{"compound": "gamma titanium monoaluminide", "method": "PBE", "density of states within about 0.2 eV of the Fermi level [states/eV per atom]": 0.908, "mean Fermi velocity [10⁵ m/s]": 3.658}
{"compound": "ZrTiSi2(100) slab", "space_group": "P21/m", "system": "10.3 Å slab", "method": "PBEsol", "surface energy [J/m²]": 2.02}
{"compound": "Li2HfMoO6", "space_group": "R3", "method": "HSE06@PBE", "calculated widest gap near the Fermi level [eV]": 4.320, "calculated gap between filled and empty levels [eV]": 4.320}
{"compound": "hexagonal lanthanum sesquioxide", "system": "N on the O site (N_O) (6-fold site), +1.5% biaxial strain in the (0001) plane, 1/18 doping", "experiment": "undoped La2O3 (P-3m1): band gap = 5.4 eV", "method": "HSE06", "remark": "doubtful", "calculated widest gap near the Fermi level [eV]": 2.070}
{"compound": "β-lithium orthophosphate", "experiment": "Li3PO4 (Pnma): optical gap = 8.37 eV (single crystal, 78 K, optical absorption edge at K = 100 cm-1)", "method": "PBE+D3(BJ)", "calculated band gap [eV]": 5.86}
{"compound": "InAl2N3", "space_group": "Cm", "method": "PBE", "lattice constant a [Å]": 12.08, "lattice constant b [Å]": 3.255, "lattice constant c [Å]": 7.723}
{"compound": "HfTiV2O8", "space_group": "Immm", "method": "PET-OMat-S (machine-learned potential)", "shear modulus (Hill average) [GPa]": 106.4, "Young's modulus (Hill average) [GPa]": 273.6, "Poisson's ratio (Hill average)": 0.286}
{"compound": "TaCo2Cu", "space_group": "P3m1", "system": "(11-20) surface, 4.0 Å film", "method": "PBEsol", "density of states within about 0.2 eV of the Fermi level [states/eV per atom]": 1.006, "spin polarisation near the Fermi level [%]": -34.18, "largest spin moment on one atom [μB]": 1.839}
{"compound": "PtPd2Hg", "space_group": "C2/m", "system": "(010) surface, 4.4 Å film", "method": "vdW-DF-C09", "remark": "doubtful: it includes the strain energy of another functional's geometry", "surface energy [J/m²]": 2.07}
{"compound": "GaAl4As3Sb2(11-20) slab", "space_group": "R3m", "system": "8.4 Å slab", "method": "PBE", "surface energy [J/m²]": 0.54}
{"compound": "WMo2S6", "space_group": "Cm", "method": "HSE06@PBE", "calculated widest gap near the Fermi level [eV]": 1.292, "calculated gap between filled and empty levels [eV]": 1.292}
{"compound": "HfZr2N3(010) slab", "space_group": "Immm", "system": "6.8 Å slab", "method": "r2SCAN", "work function [eV]": 2.00}
{"compound": "LiC", "space_group": "Immm", "system": "B on the C site (B_C), -1.5% biaxial strain in the (100) plane, 1/16 doping", "method": "HSE06@PBE", "remark": "doubtful", "calculated widest gap near the Fermi level [eV]": 1.807}
{"compound": "wurtzite CdS", "space_group": "P63mc", "system": "Al substituting for Cd, 1 in 18", "method": "r2SCAN", "remark": "doubtful", "substitution energy [eV]": 0.06}
{"compound": "Na6AuCuO4", "space_group": "Cmmm", "system": "neutral Na vacancy (V_Na) (site 3 of 4), 48-atom host supercell", "method": "RPBE", "net spin moment of the cell [μB]": 0.996, "largest spin moment on one atom [μB]": 0.120}
{"compound": "Ga5As4Bi", "space_group": "Cm", "system": "Se on the As site (Se_As) (site 2 of 2), 1 out of 12", "method": "PBEsol", "remark": "doubtful", "substitution energy [eV]": 0.21}
{"compound": "indium gallium zinc oxide(11-20) slab", "space_group": "R3m", "system": "8.3 Å slab", "method": "AM05", "ionization energy [eV]": 5.96}
{"compound": "CdHg3S4", "space_group": "P-43m", "method": "PET-OMAD-S (machine-learned potential)", "bulk modulus [GPa]": 59}
{"compound": "BaSrZrTiO6", "space_group": "F-43m", "method": "PBEsol", "formation energy [eV per atom]": -3.31}
{"compound": "InGa2P2As", "space_group": "P3m1", "system": "Ge substituting for P (next to 3 Ga and 1 In), 1 in 8", "method": "PBEsol", "lattice constant a [Å]": 4.005, "lattice constant c [Å]": 9.895, "mean distance from the doped site to its 4 nearest neighbours [Å]": 2.474, "change in volume per atom [%]": 0.899}
{"compound": "chalcopyrite GaAlP2", "system": "Zn on the Al site (Zn_Al), 1 out of 8", "method": "PET-OMat-S (machine-learned potential)", "substitution energy [eV]": 1.09}
{"compound": "TaVNb4N6", "space_group": "P-62m", "method": "PET-MAD-S 1.6 (machine-learned potential)", "shear modulus (Hill average) [GPa]": 204.9, "Young's modulus (Hill average) [GPa]": 490.4, "elastic constant C11 [GPa]": 515.0, "elastic constant C12 [GPa]": 138.0, "elastic constant C13 [GPa]": 114.7, "elastic constant C33 [GPa]": 670.0}
{"compound": "ScInAl2O6", "space_group": "R3", "system": "Y on the Sc site (Y_Sc), 1 out of 4", "method": "PBE", "substitution energy [eV]": 0.04}
{"compound": "ZrSnS4", "space_group": "P-3m1", "method": "LDA", "calculated widest gap near the Fermi level [eV]": 0.691, "calculated gap between filled and empty levels [eV]": 0.691}
{"compound": "hcp Hf", "space_group": "P63/mmc", "experiment": "volume = 22.38 Å³/atom (diffraction)", "method": "MACE-MPA-0 (machine-learned potential)", "volume [Å³ per atom]": 22.4}
{"compound": "scotlandite (lead sulphite)", "method": "PBE", "calculated smallest direct gap [eV]": 3.360}
{"compound": "Mg8O7N", "space_group": "Fmmm", "system": "closely spaced dopants", "method": "MACE-MPA-0+D3(BJ) (machine-learned potential)", "interaction energy of the pair (negative for attraction) [eV]": 0.399}
{"compound": "Zr2NbC2N", "space_group": "P-3m1", "system": "Ta on the Nb site (Ta_Nb), 1 out of 4", "method": "r2SCAN+SOC", "density of states within about 0.4 eV of the Fermi level [states/eV per atom]": 0.252}
{"compound": "Si2GeC", "space_group": "P-4m2", "method": "RPBE", "remark": "doubtful: it includes the strain energy of another functional's geometry", "energy of mixing from SiC and SiGe in the F-43m structure [meV/atom]": 432.1}
{"compound": "InAl3As2P2", "space_group": "C2", "method": "PBEsol", "volume [Å³ per atom]": 22.7}
{"compound": "oP10-iron tetraboride(010) slab", "system": "13.2 Å slab", "method": "PBEsol", "magnetic moment [μB per atom]": 0.03}
{"compound": "Hf2ZrTaSe8", "space_group": "P2/m", "system": "La on the Hf site (La_Hf) (site 2 of 2), 1 out of 4", "method": "rev-vdW-DF2", "density of states within about 0.4 eV of the Fermi level [states/eV per atom]": 0.346}